Calculated properties

Crystal; Space group; System; Functional; Remark; Result; experiment
AgAlSe2; P-4m2; +1.5% biaxial strain in the (001) plane; PET-OMAD-S (machine-learned potential); -; atomic volume 24.3 Å3/atom; unstrained AgAlSe2 (I-42d): volume 23.83 Å³/atom (diffraction)
NiFe3Zr8; P422; -; r2SCAN meta-GGA; without LO-TO splitting; maximum zone-center phonon frequency (no LO-TO splitting) 263 1/cm; -
NbF2Cl2; P2/c; at 4.5 GPa; rVV10; without LO-TO splitting; maximum zone-center phonon frequency (no LO-TO splitting) 517 1/cm; -
MgRuCuSn; F-43m; -; BEEF-vdW; -; formation energy per atom -0.06 eV/atom; -
AgAlO2; P63/mmc; -; GGA-PBEsol; doubtful; harmonic mean of the directional hole effective masses 3.197 mₑ; -
PdTi5; P4/mmm; -; GGA-PBEsol; -; formation energy per atom -0.19 eV/atom; -
Nb2CrTaV2C6; C2; -; DFT-LDA; "not the ground state; doubtful: it includes the strain energy of another functional's geometry"; formation energy per atom -0.41 eV/atom; -
Ba6InGaO10; I-42m; -; HSE06 hybrid DFT; -; formation energy per atom -2.12 eV/atom; -
TaRbOI2Br2; C2; -; GGA-PBEsol; doubtful: it includes the strain energy of another functional's geometry; RbTaOBr4–RbTaOI4 mixing energy (C2 endmembers as reference) -0.865 meV/atom; -
H3SBr; R3m; -; HSE06+BSE; -; "binding energy of the first direct exciton 0.796 eV; lowest optically allowed excitonic transition energy 4.975 eV; n(589 nm) with excitonic effects 2.192"; -
SbAlPAs; Cc; -; MACE-MPA-0 (machine-learned potential); without LO-TO splitting; maximum zone-center phonon frequency (no LO-TO splitting) 347 1/cm; -
V2NbTiN4; P3m1; -; optB88-vdW; -; atomic volume 11.1 Å3/atom; -
Na4H2O2BrCl; Pm; -2% uniaxial strain along [010]; CAM-B3LYP; -; "calculated lowest direct bandgap 7.607 eV; strain energy 1.269 meV/atom; σ_uniaxial (tensile > 0) -1.309 GPa"; -
InSb3SSe5; Cm; -; r2SCAN+D3(BJ); -; average distance between Se and its 3 nearest neighbours 2.778 Å; -
SnSiC; P-3m1; -; r2SCAN meta-GGA; -; "C33 248.8 GPa; C44 44.31 GPa; isotropic Poisson ratio (VRH) 0.236; polycrystalline longitudinal sound velocity 6.161 km s⁻¹; aggregate shear-wave velocity VS 3.622 km s⁻¹; Debye temperature from elastic constants 457.2 K"; -
InSc2N3; Immm; -1.6% biaxial strain in the (010) plane; GGA-PBEsol; -; atomic volume 11.4 Å3/atom; -
NbN; I41md; +1.2% biaxial strain in the (001) plane; GGA-PBEsol; -; calculated Eg 0.37 eV; unstrained NbN (phase not stated): band gap 0 eV (a metal, no gap)
Sn6SiC; P3m1; -; LAK; -; DOS within ~0.2 eV of EF 0.199 states/eV per atom; -
ordered Cs0.5K0.5HO; P1; -; SevenNet-0 (machine-learned potential); doubtful: the cell and its end members may not have kept one structure; CsHO–KHO mixing energy (Cmc21 endmembers as reference) 27.26 meV/atom; -
Mo4TaW; Cmmm; -; r2SCAN-L; -; formation energy per atom -0.09 eV/atom; -
ordered BaI0.5Br1.5; P-4m2; -; RPA@r2SCAN; -; formation energy per atom -2.54 eV/atom; -
ordered AlP0.5Sb0.5; R3m; -; r2SCAN meta-GGA; without LO-TO splitting; maximum zone-center phonon frequency (no LO-TO splitting) 435 1/cm; -
ordered In0.75Ga0.25P; Pm; -; HLE16; -; calculated lowest direct bandgap 1.239 eV; In0.75Ga0.25P (P63mc): band gap 1.6 eV (nanostructure, 10 K, photoluminescence assigned to band-to-band emission)
CuAu2; C2/m; -; PBEsol+SOC; -; DOS within ~0.4 eV of EF 0.314 states/eV per atom; -